Simulation summary

DFT (PBE) predicts that rhombohedral AuAg4 (R-3m) has a density of states within about 0.2 eV of the Fermi level of 0.267 states/eV per atom.

MACE-MPA-0 (machine-learned potential) gives tetragonal YSc2InN4 (P4mm) a volume of 12.8 Å³/atom.

PBE+rVV10L predicts that cubic VZr (Pm-3m) (+2.4% [001] uniaxial strain) has a net moment of 0.00 μB/atom.

r2SCAN meta-GGA predicts that hcp lutetium has a volume of 29.1 Å³/atom. In experiments on it, the volume is 29.50 Å³/atom (diffraction).

PET-MAD-S 1.6+D3(BJ) (machine-learned potential) predicts that tetragonal Rb5PBr2 (P4/mmm) has a shear modulus (Hill average) of 5.98 GPa, a Young's modulus (Hill average) of 14.51 GPa, an elastic constant C11 of 20.51 GPa, an elastic constant C12 of -1.27 GPa, an elastic constant C13 of 3.46 GPa and an elastic constant C33 of 25.31 GPa.

DFT (PBEsol) predicts that tetragonal silver indium selenide (P4/nmm) ((001) biaxial strain, ε = -3%) has a volume of 22.3 Å³/atom. Experiment gives unstrained AgInSe2 (I-42d) a volume of 27.27 Å³/atom (diffraction).

DFT (PBEsol) gives tetragonal Cd2ZnS3 (I-4m2) a volume of 22.8 Å³/atom.

RPBE predicts that hexagonal IrAg (P-6m2) (using the CoAg cell parameters) has a net moment of 0.00 μB/atom.